formula & space group & system & theory & remark & result & observed \\
\hline
ordered Zr₀.₅Ti₀.₅Si₀.₇₅Ge₀.₂₅ & P1, No. 1 & Sb_Si center (site 2 of 3), 1 out of 12 & PET-OMat-S (machine-learned potential) & - & energy of substitution 1.3 eV & - \\
FeNi₃B₄ & Pm, No. 6 & - & PET-OMat-S (machine-learned potential) & - & V/N 8 Å3/atom & - \\
TlMgCl3 & P63/mmc & - & PET-OMAD-S (machine-learned potential) & - & enthalpy of formation -1.5 eV atom⁻¹ & - \\
Co₂AgCu & Cm, No. 8 & - & PBEsol & - & net magnetization 0.8 μ_B/atom & - \\
CdZn₅O₆ & P3m1, No. 156 & Mg_Zn center (site 3 of 5), 20% Mg-doped & PBE & - & calculated max. energy gap near EF 0.546 eV; calculated HOMO-LUMO gap 0.546 eV & - \\
Co₂NiCu & Pmm2, No. 25 & - & EAM (force field) & - & bulk elastic modulus 165 GPa & - \\
HfSSe & Cm, No. 8 & nanosheet, layer count 1 & PBE & - & ionization potential (IP) 6.1 eV & - \\
cubic perovskite RbCdF₃ & - & V_F⁰ center, 40-atom simulation cell & r2SCAN & - & calculated max. energy gap near EF 2.738 eV; calculated HOMO-LUMO gap 0.314 eV & - \\
CuFeOSe & P3m1 & (11-20) surface, 3.5 Å film & PBE & not the ground state & average nearest-neighbour interatomic distance 2.005 Å; film thickness (nucleus to nucleus) 3.038 Å; minimum nearest-neighbour distance 1.841 Å & - \\
Zn₃Al₅ & P2/m, No. 10 & Ga_Zn center (next to 8 Al and 4 Zn), 1 out of 12 & r2SCAN & doubtful: the k-mesh, or the interpolation on it, may be too coarse & average DOS within approximately ±0.4 eV of the Fermi level 0.306 states/eV per atom & - \\
Pd₄Co₂Si₃(010) & Amm2, No. 38 & thickness t = 15.5 Å & PBE & doubtful: it includes the strain energy of another functional's geometry & γ_surf 2.0 J/m2 & - \\
In6Al & C2/m & (100) surface, 17.5 Å film & PET-MAD-S 1.6 (machine-learned potential) & - & γ_surf 0.4 J/m2 & - \\
Cd3Zn2S5 & Cm & - & Stillinger-Weber (force field) & - & V/N 23 Å3/atom & - \\
Li₂Ga & Cmcm, No. 63 & V_Li⁰ center (14-fold site), 36-atom simulation cell & r2SCAN & - & average DOS within approximately ±0.4 eV of the Fermi level 0.243 states/eV per atom & - \\
ordered K₀.₅Rb₀.₅SrCl₃ & Cmmm, No. 65 & - & PBE & - & effective mass of electrons 0.45 m₀ & - \\
vacancy-ordered double perovskite Rb₂TeCl₆ & - & Clᵢ⁰ center, 36-atom simulation cell & PBE & - & calculated max. energy gap near EF 1.684 eV; calculated HOMO-LUMO gap 0.797 eV & undoped Rb2TeCl6 (Fm-3m): optical gap = 2.38 eV (300 K, diffuse reflectance) \\